Crystal, Symmetry, Case, Method, Remark, Result, measured
KAgZrF6, P312, at 10 GPa, r2SCAN, doubtful: two programs disagree under PBEsol, lattice constant c 4.113 Å, -
TiAl3-type Pt3V, -, +1% biaxial strain in the (100) plane, r2SCAN, -, lattice constant c 7.983 Å; density 17.77 g/cm³; mean distance to the nearest neighbour 2.729 Å; shortest distance from Pt to its first shell of neighbours 2.729 Å; longest distance from Pt to its first shell of neighbours 2.798 Å; strain normal to the (100) plane -1.091 %, "unstrained Pt3V (I4/mmm): a = 3.861, c = 7.824 Å (diffraction)"